Computed values

Calculations on W5Mn3 (space group I4/mmm) with PBEsol (remark: doubtful) yield a bulk modulus of 296 GPa.

Calculations on Bi3O4At (space group P4/mmm) with PBEsol yield a volume of 19.2 Å³/atom.

With HSE06, we obtain for GaSe2 (space group P1) (+1.6% uniaxial strain along [100]) a computed smallest direct gap of 1.560 eV and a hole mass (harmonic mean over directions) of 0.875 m_e.

Calculations on LuBiC3N6 (space group R3) (+2% biaxial strain in the (0001) plane, other dimensions held) with HLE16 yield a hole mass (harmonic mean over directions) of 2.384 m_e.

Calculations on wurtzite indium arsenide with WC yield a computed band gap of 0.00 eV. Experiment gives InAs (wurtzite, P63mc) a band gap of 0.44 eV (nanostructure, 300 K, polarized photocurrent spectroscopy).

Calculations on wolframite-type indium vanadate (space group P2/c) with HSE06 yield a computed band gap of 3.03 eV.

Calculations on AuGeSb (space group F-43m) (+3% uniaxial strain along [110]) with PBEsol yield a density of states within about 0.2 eV of the Fermi level of 0.281 states/eV per atom, a mean Fermi velocity of 7.629 10⁵ m/s, an energy relative to the unstrained cell of 2.721 meV/atom and a uniaxial stress, positive in tension of 1.367 GPa.

Calculations on ZrNbMo2Cr4C4 (space group I4mm) (at 5 GPa) with r²SCAN yield a change in volume of -1.775 %.